Simulation summary

## BaSI (C2/m, No. 12)
HSE06 results
volume: 37.5 Å³/atom

## Y2CoPtC (P4/mmm)
PBEsol results
density of states within about 0.4 eV of the Fermi level: 0.487 states/eV per atom

## intermetallic Au3AgZn4 (R-3m, No. 166), at 20 GPa
r2SCAN results
remark: without LO-TO splitting
highest zone-center phonon: 205 cm-1

## TaAsP (P4/nmm)
HSE03 results
density of states within about 0.2 eV of the Fermi level: 0.324 states/eV per atom

## cadmium orthosilicate (Cd2SiO4) (C2/m, No. 12)
PBEsol results
volume: 10.8 Å³/atom

## intermetallic IrCd2 (Fm-3m, No. 225)
MACE-MPA-0 (machine-learned potential) results
bulk modulus: 93 GPa

## rocksalt scandium monoselenide (Fm-3m, No. 225)
LDA results
remark: without LO-TO splitting
highest zone-center phonon: 257 cm-1

## strontium aluminate (SrAl2O4) (Pnma, No. 62), at 10 GPa
vdW-DF3-opt1 results
volume: 9.7 Å³/atom
observed: SrAl2O4 (P21) at ambient pressure: volume 13.71 Å³/atom (diffraction)

## BeZn3Se4 (I-42m)
SCAN0 results
computed smallest direct gap: 3.990 eV

## intermetallic PtCuZn (I4mm, No. 107)
r2SCAN results
density: 13.52 g/cm³
mean distance to the nearest neighbour: 2.543 Å
lattice constant a: 2.921 Å
lattice constant c: 9.328 Å
mean distance from the Cu site to its 12 nearest neighbours: 2.688 Å

## intermetallic BaAgAl3 (I4mm, No. 107)
HSE06 results
remark: doubtful: it includes the strain energy of another functional's geometry
formation energy: -0.26 eV/atom

## LuInSe2 (R3m), -0.5% biaxial strain in the (0001) plane
r2SCAN results
remark: without LO-TO splitting
highest zone-center phonon: 169 cm-1